{"formula": "NiPt", "sg": "P-6m2, hexagonal", "xc": "DFT (PBEsol)", "remark": "doubtful", "average Fermi velocity [10⁵ m/s]": 2.405}
{"formula": "B2Ir2Zn", "sg": "I4/mmm, tetragonal", "xc": "DFT (PBE)", "lattice constant a [angstrom]": 2.988, "length of lattice vector c [angstrom]": 12.73, "density ρ [g/cm³]": 13.78, "average distance from each atom to its closest neighbor [angstrom]": 2.241, "expt.": "a = 2.963, c = 12.621 Å (diffraction)"}